Calculated properties

RbCa2Cl5 (C2/m) | r²SCAN+rVV10 | net spin moment 0.00 μB/atom
orthorhombic Na₃Ca₂SbO₆ (Fddd) | DFT-r2SCAN | ΔEf -2.33 eV atom⁻¹
BaLa9As8SeS (Cm) | r²SCAN+rVV10 | ΔEf -1.95 eV atom⁻¹
tetragonal Ni₂Ir₃Ga₃ (P4/mmm) | DFT-r2SCAN | ΔEf -0.23 eV atom⁻¹
monoclinic Zn₄InAlAs₂Se₄ (C2) | DFT-r2SCAN | ΔEf -0.71 eV atom⁻¹
ε-Ag₃Sn (Pmmn) | DFT-r2SCAN | net spin moment 0.00 μB/atom
orthorhombic scandium chromate (Pbcn) | r²SCAN+rVV10 | volume per atom 15.7 Å^3/atom
rhombohedral Mg₂MnGeO₆ (R3) | r²SCAN+U | ΔEf -2.34 eV atom⁻¹
Si4C4F (P-3m1) | r²SCAN+rVV10 | ΔEf -0.68 eV atom⁻¹
Na3Ni2TaO6 (C2/m) | r²SCAN+U+rVV10 (remark: the magnetic order is undecided) | net spin moment 0.33 μB/atom
monoclinic LiMg₁₄Ni₄MoO₂₀ (P2₁/m) | r²SCAN+U | volume per atom 9.3 Å^3/atom
trigonal Bi₂Te (P3̄m1) | r²SCAN+D4 | net spin moment 0.00 μB/atom
CaBe4SnO7 (P63mc) | r²SCAN+rVV10 | calculated bandgap 5.42 eV
tetragonal molybdenum dioxide (I4/m) | r²SCAN+U | volume per atom 14.7 Å^3/atom; vs lab value: MoO2 (P21/c): volume = 10.96 Å³/atom (diffraction)
hexagonal Ti₅CuSb₃ (P6₃/mcm) | DFT-PBEsol | ΔEf -0.56 eV atom⁻¹
Pt2AgSi (Pnma), no spin | DFT-r2SCAN | modulus of rigidity (G) 20.6 GPa | Young's modulus (Y) 59.4 GPa
orthorhombic HoPt(010) slab (Cmcm) | DFT-r2SCAN | specific surface energy 1.17 J m⁻²
monoclinic V₄O₉ (C2/m) | r²SCAN+U+rVV10 | modulus of rigidity (G) 37 GPa | Young's modulus (Y) 94 GPa
tetragonal Cs₄BaCaH₈ (P4/nmm) | DD-r²SCANH with spin-orbit coupling | smallest vertical gap relative to the band gap Eg, both from DD-r2SCANH 0.83 eV
trigonal Sb₂As₂Te₃ (P3̄m1) | r²SCAN+rVV10 | net spin moment 0.00 μB/atom
PtSiS (Pbca) | r²SCAN+rVV10 | B0 152 GPa
orthorhombic CaTiTeO₆ (Pna2₁) | DFT-r2SCAN | D_calc 4.87 g/cm^3 | E_hull (compound itself excluded from the hull) -30 meV/atom | cohesive energy of the solid 5.35 eV atom⁻¹
trigonal Bi₂S(0001) slab (P3̄m1) | r²SCAN+rVV10 | specific surface energy 0.23 J m⁻²
hexagonal BaZnSi (P6̄m2) | DFT-PBEsol | modulus of rigidity (G) 33 GPa | Young's modulus (Y) 81 GPa